| Compound | Symmetry | Case | Functional | Remark | Result | measured |
|---|---|---|---|---|---|---|
| BaSrRu2O6 | P4/mmm | (001) plane strained biaxially by -3% | DFT (LDA) | - | DOS within ~0.2 eV of E_F 0.880 states/eV per atom | - |
| Co2Ag3Al | P2/m | lattice fixed to that of Co2Ag3Cu | DFT (LDA) | - | DOS within ~0.2 eV of E_F 1.023 states/eV per atom; electron spin polarization in an energy window around E_F -65.90 %; maximum spin magnetic moment on a single atom 1.312 Bohr magnetons | - |
| ScBN2 | P-6m2 | lattice fixed to that of AlBN2 | vdW-DF-C09 | - | DOS within ~0.2 eV of E_F 0.446 states/eV per atom; ⟨v_F⟩ 2.473 10⁵ m/s | - |
| Pt2Ni2GeSi3 | Pm | (001) plane strained biaxially by +1.6% | DFT-PBE | - | DOS within ~0.2 eV of E_F 0.295 states/eV per atom | - |
| fcc Ir | Fm-3m | - | DFT (LDA) | - | DOS within ~0.2 eV of E_F 0.912 states/eV per atom; ⟨v_F⟩ 7.930 10⁵ m/s; G_Hill 238.8 GPa; Hill-averaged Young's modulus 595.4 GPa; elastic constant C11 625.7 GPa; elastic constant C12 274.4 GPa | shear modulus = 208.88 GPa (A1 (fcc)), Young's modulus = 527 GPa (dynamic), C11 = 580 GPa (single crystal, 300 K), C12 = 242 GPa (single crystal, 300 K) |
| WMoO5 | I4mm | under 5 GPa pressure | DFT-r2SCAN | - | DOS within ~0.2 eV of E_F 0.366 states/eV per atom | - |
| rock-salt ScSb | - | under uniaxial strain of +1% in the [001] direction | DFT-PBE | - | DOS within ~0.2 eV of E_F 0.181 states/eV per atom; ⟨v_F⟩ 6.955 10⁵ m/s | - |
| KRbCo2F6 | Fm-3m | - | rSCAN | - | DOS within ~0.2 eV of E_F 1.536 states/eV per atom; maximum spin magnetic moment on a single atom 2.697 Bohr magnetons | - |
| B2 CoFe | Pm-3m | - | WC | - | DOS within ~0.2 eV of E_F 0.760 states/eV per atom; ⟨v_F⟩ 3.733 10⁵ m/s; electron spin polarization in an energy window around E_F -58.63 %; maximum spin magnetic moment on a single atom 2.739 Bohr magnetons | ordered moment = 2.9 μB (for Fe) |
| FeCoSi4 | R-3m | +1.2% uniaxial strain along [1-100] | SCAN | - | DOS within ~0.2 eV of E_F 0.562 states/eV per atom | - |
| hcp Co | P63/mmc | +1.2% biaxial strain in the (0001) plane | DFT-r2SCAN | - | DOS within ~0.2 eV of E_F 0.782 states/eV per atom; electron spin polarization in an energy window around E_F -68.42 %; maximum spin magnetic moment on a single atom 1.787 Bohr magnetons; strain energy per atom 4.449 meV per atom; mean biaxial stress (tension positive) 5.412 GPa | unstrained Co (P63/mmc): ordered moment = 1.71 μB (powder, for Co) |
| HfTi3N4 | Cmmm | (100) plane strained biaxially by +3% | TPSS | - | DOS within ~0.2 eV of E_F 0.434 states/eV per atom | - |
| ZrTe2 | P-3m1 | lattice fixed to that of RhTe2 | PBE+D3(BJ) | - | DOS within ~0.2 eV of E_F 0.419 states/eV per atom; ⟨v_F⟩ 4.613 10⁵ m/s | - |
| Cu2AgAl | Fm-3m | - | RPBE | - | DOS within ~0.2 eV of E_F 0.264 states/eV per atom; ⟨v_F⟩ 12.47 10⁵ m/s | - |
| fluorite-type AuAl2 | - | - | DFT (LDA) | - | DOS within ~0.2 eV of E_F 0.302 states/eV per atom; ⟨v_F⟩ 10.95 10⁵ m/s | - |
| RuTiCN | P63mc | - | DFT-PBEsol | - | DOS within ~0.2 eV of E_F 0.452 states/eV per atom | - |
| TiMoS2Te2 | P-6m2 | +1.5% biaxial strain in the (0001) plane, other dimensions held | r2SCAN+rVV10 | - | DOS within ~0.2 eV of E_F 0.580 states/eV per atom; electron spin polarization in an energy window around E_F 46.11 %; maximum spin magnetic moment on a single atom 0.226 Bohr magnetons | - |
| Sr2HfMnO6 | P4/mmm | under uniaxial strain of +3% in the [100] direction | DFT-PBEsol | not the ground state; doubtful | DOS within ~0.2 eV of E_F 0.184 states/eV per atom; electron spin polarization in an energy window around E_F 89.02 % | - |
| WN | P63/mmc | - | LAK | - | DOS within ~0.2 eV of E_F 0.297 states/eV per atom | - |
| TaPbSe2 | P-6m2 | under uniaxial strain of -3% in the [11-20] direction | DFT-PBE | - | DOS within ~0.2 eV of E_F 0.403 states/eV per atom; ⟨v_F⟩ 5.123 10⁵ m/s | - |
| TaMoP2Cl2 | P-6m2 | under 4 GPa pressure | r2SCAN+rVV10 | - | DOS within ~0.2 eV of E_F 0.614 states/eV per atom | - |
| FeCo2Ni | P4/mmm | lattice fixed to that of FePt2Ni | DFT-PBE | doubtful | DOS within ~0.2 eV of E_F 1.200 states/eV per atom | - |
| rock-salt TiN | Fm-3m | - | optB86b-vdW | - | DOS within ~0.2 eV of E_F 0.425 states/eV per atom; ⟨v_F⟩ 6.973 10⁵ m/s | - |
| Ti2CrN3 | Immm | (001) plane strained biaxially by +1.6% | optB86b-vdW | - | DOS within ~0.2 eV of E_F 0.399 states/eV per atom; electron spin polarization in an energy window around E_F -18.81 %; maximum spin magnetic moment on a single atom 2.093 Bohr magnetons | - |